First-principles data

We ran PET-OMat-S (machine-learned potential) on AgNi2Ru in R-3m, No. 166 and found that its formation enthalpy is 0.2 eV per atom.

When Ca3Cd6BiSb2 in C2/m is calculated with DFT (r2SCAN), the formation enthalpy is -0.4 eV per atom.

When NbTi4C4 in I4/m, No. 87 is calculated with OFR2, the formation enthalpy is -0.9 eV per atom.

When CrZr5 in P4/mmm, No. 123 is calculated with PET-OMat-S (machine-learned potential), the formation enthalpy is 0.1 eV per atom.

We ran DFT (PBEsol) on Ru6Nb3TaLa2 in I4mm, No. 107 and found that its formation enthalpy is -0.2 eV per atom.

We ran PET-OMat-S (machine-learned potential) on Zn7Mo in Fm-3m, No. 225 and found that its formation enthalpy is 0.0 eV per atom.

When Y2RuSi in Amm2 is calculated with MACE-MPA-0 (machine-learned potential), the formation enthalpy is -0.6 eV per atom.

We ran LAK on Ti2SiGe in Amm2 and found that its formation enthalpy is -0.6 eV per atom.

When Li2KCsTe2 in P-3m1, No. 164 is calculated with PBEsol+D3(BJ), the formation enthalpy is -1.0 eV per atom.

We ran PET-OMat-S (machine-learned potential) on Ga4P2AsSb in P3m1, No. 156 and found that its formation enthalpy is -0.3 eV per atom.

We ran DFT (r2SCAN) on D03 GaFe3 and found that its formation enthalpy is -0.1 eV per atom.

We ran PET-OMat-S (machine-learned potential) on Nb2WCN2 in Amm2 and found that its formation enthalpy is -0.6 eV per atom.

When Pd3Fe in I4/mmm, No. 139 is calculated with DFT (r2SCAN), the formation enthalpy is -0.2 eV per atom. Experimentally, Pd3Fe (Pm-3m) has a formation enthalpy of -63.99 kJ/mol (high-temperature direct synthesis calorimetry).

We ran DFT (r2SCAN) on YCaSbS in R3m, No. 160 and found that its formation enthalpy is -1.8 eV per atom.

We ran DFT (PBEsol) on Ag2MgSrSi2 in P-3m1, No. 164 and found that its formation enthalpy is -0.3 eV per atom.

When MoWCdSrO8 in I-4, No. 82 is calculated with DFT (r2SCAN), the formation enthalpy is -2.4 eV per atom.